Simulation summary

Crystal  Symmetry  System  measured  Functional  Mean atomic volume [Å^3/atom]
AuTlI4  P21/c  under biaxial strain of +1.5% in the (001) plane  -  rev-vdW-DF2  39.8
ThGa2  P6/mmm  +0.75% biaxial strain in the (0001) plane  unstrained ThGa2 (P6/mmm): volume 22.17 Å³/atom (diffraction)  LDA  21.3
β-quartz GeO2  -  -  GeO2 (P42/mnm): volume 9.20 Å³/atom (diffraction)  SevenNet-l3i5 (machine-learned potential)  16.8
β-cristobalite SiO2  I-42d  under biaxial strain of +1% in the (001) plane  unstrained SiO2 (P3221): volume 13.03 Å³/atom (diffraction)  PW91  15.8
Sr5Fe2IrO10  I4/mmm  -  -  PBE+U  14.7
Ge2Ga2Te5  P-3m1  under biaxial strain of -1% in the (0001) plane  -  rev-vdW-DF2  26.9
Fe2CoPt  Immm  -  -  r²SCAN+rVV10  12.6
Ba3GeO5  I4/mcm  -  -  SevenNet-l3i5 (machine-learned potential)  18.1
BBiO4  I-4  -  -  revPBE  15.4
Si3C  P-4m2  under biaxial strain of +2.4% in the (001) plane  -  r2SCAN  15.2
PbSi4C5  I-4  -  -  PBE  11.8
PbSiCSn  R3m  -  -  rVV10  20.7